According to HSE06, monoclinic Pb$_2$Zr$_3$O$_8$ (space group C2/m, No. 12) (+1% biaxial strain in the (010) plane) has a theoretical lowest direct bandgap of 4.715 eV, a strain energy per atom of 0.793 meV atom⁻¹ and a ⟨σ$_∥$⟩ (tension positive) of 1.065 GPa.
According to mTASK, Cd3SbCl3 (space group Pm-3m) (on the lattice of Cd3SbBr3) has a theoretical lowest direct bandgap of 1.206 eV.
At the PBE0 level, monoclinic Cd$_3$Mg$_3$S$_2$Te$_4$ (space group Pm, No. 6) shows a theoretical lowest direct bandgap of 2.382 eV.
According to GW (G0W0 from r2SCAN), monoclinic Na$_4$GaI$_5$ (space group C2/m, No. 12) has a theoretical lowest direct bandgap of 4.834 eV.
At the GW (G0W0 from r2SCAN) level, a sheet of AlB3N2P2 shows a theoretical lowest direct bandgap of 4.170 eV.
At the GW (G0W0 from r2SCAN) level, monoclinic Zr$_4$Pt$_4$SnGeSi$_2$ (space group Pm, No. 6) (+1.2% uniaxial strain along [001]) shows a theoretical lowest direct bandgap of 1.540 eV.
According to r2SCAN+D3(BJ), monoclinic Sb$_4$S$_2$Se$_3$Te (space group Pm, No. 6) (on the lattice of In4S2Se3Te) has a theoretical lowest direct bandgap of 0.311 eV.
At the WC level, TlIF6 (space group R-3m) shows a theoretical lowest direct bandgap of 3.551 eV.
According to evGW@r2SCAN, monoclinic GeH$_3$BCl$_5$NSi (space group P2$_1$/m, No. 11) (at 1 GPa) has a theoretical lowest direct bandgap of 8.545 eV.
According to HSE06, monoclinic Li$_6$Sr$_4$TaNbN$_8$ (space group C2, No. 5) has a theoretical lowest direct bandgap of 3.906 eV and a median optical excitation energy of 7.049 eV.
At the HSE06 level, monoclinic K$_4$InBrCl$_4$ (space group Cm, No. 8) (-1.2% biaxial strain in the (001) plane) shows a theoretical lowest direct bandgap of 4.025 eV.
According to PBE0, orthorhombic Ge$_2$N$_2$O (space group Cmc2$_1$, No. 36) has a theoretical lowest direct bandgap of 5.333 eV.
According to LDA, NaClF (space group I4/mmm) has a theoretical lowest direct bandgap of 1.950 eV.
According to r2SCAN, tetragonal AgTlSiSe$_4$ (space group I$\bar{4}$, No. 82) has a theoretical lowest direct bandgap of 0.856 eV.
At the PBEsol level, monoclinic Mg$_2$Pb$_2$Zn$_3$S$_7$ (space group Cm, No. 8) shows a theoretical lowest direct bandgap of 1.665 eV.
According to HSE06, monoclinic HfZrSn$_2$O$_8$ (space group Pm, No. 6) has a theoretical lowest direct bandgap of 4.606 eV.
At the HSE06 level, monoclinic In$_4$AlPAs$_4$ (space group Cm, No. 8) (-1% biaxial strain in the (001) plane) shows a theoretical lowest direct bandgap of 0.990 eV.
According to LDA, triclinic C$_{16}$H$_{11}$IO (space group P1, No. 1) (at 2 GPa) has a theoretical lowest direct bandgap of 1.735 eV.
At the GW (G0W0 from r2SCAN) level, triclinic C$_2$H$_{18}$ZnN$_2$O$_{12}$S$_2$ (space group P$\bar{1}$, No. 2) (at 1 GPa) shows a theoretical lowest direct bandgap of 8.741 eV.
At the HSE06@PBE level, KSrCO3F (space group P-6m2) (-3% biaxial strain in the (0001) plane, other dimensions held) shows a theoretical lowest direct bandgap of 6.143 eV. As measured, unstrained KSrCO3F (P-6m2) has an optical gap of 6.36 eV (single crystal, UV transmission cut-off wavelength).
According to rev-vdW-DF2, trigonal Al$_3$Se$_2$S (space group P3m1, No. 156) has a theoretical lowest direct bandgap of 2.048 eV.
At the HSE06 level, monoclinic InGaB$_4$As$_6$ (space group Cm, No. 8) (-3% uniaxial strain along [001]) shows a theoretical lowest direct bandgap of 0.952 eV, a strain energy per atom of 10.69 meV atom⁻¹ and a uniaxial stress (tension positive) of -6.642 GPa.
According to HSE06, CaNiBr6 (space group R-3) has a theoretical lowest direct bandgap of 1.351 eV, a VRH shear modulus G of 10.61 GPa, an isotropic Young's modulus in the Voigt–Reuss–Hill (VRH) scheme of 27.58 GPa, an elastic tensor component C$_{11}$ of 33.77 GPa, an elastic tensor component C$_{12}$ of 11.39 GPa and an elastic tensor component C$_{13}$ of 19.32 GPa.
At the HSE12 level, double perovskite Sr$_2$CoNbO$_6$ (space group Fm$\bar{3}$m, No. 225) shows a theoretical lowest direct bandgap of 4.301 eV.
At the r2SCAN+D3(BJ) level, trigonal InGa$_7$Te$_2$Se$_6$ (space group P3m1, No. 156) (at 2 GPa) shows a theoretical lowest direct bandgap of 0.427 eV.
At the LDA+U level, tetragonal NaPbSeF (space group P4/nmm, No. 129) shows a theoretical lowest direct bandgap of 1.620 eV.
At the TPSS level, rhombohedral LaCdPS (space group R$\bar{3}$m, No. 166) (+5.4% shear strain between [0001] and [1-100]) shows a theoretical lowest direct bandgap of 0.809 eV.
At the mBJ level, Mg6SSeTe4 (space group P3m1, No. 156) (+3.38% shear strain between [0001] and [11-20]) shows a theoretical lowest direct bandgap of 2.913 eV.
At the HISS+SOC level, monoclinic KrF$_3$ (space group P2$_1$/c, No. 14) shows a theoretical lowest direct bandgap of 5.147 eV.
According to HSE06+D3(BJ), triclinic C$_{22}$H$_{25}$Br$_2$NO$_2$S$_2$Sn (space group P$\bar{1}$, No. 2) has a theoretical lowest direct bandgap of 2.535 eV and a m$_h$* (harmonic average over directions) of 4.188 m0.
At the GW (G0W0 from r2SCAN) level, monoclinic GaBr$_2$ (space group C2/m, No. 12) (at 1.5 GPa) shows a theoretical lowest direct bandgap of 4.431 eV and a median optical excitation energy of 8.926 eV.
According to HSE06+D3(BJ), orthorhombic C$_3$H$_3$IO$_2$ (space group Cmce, No. 64) (at 0.5 GPa) has a theoretical lowest direct bandgap of 3.640 eV.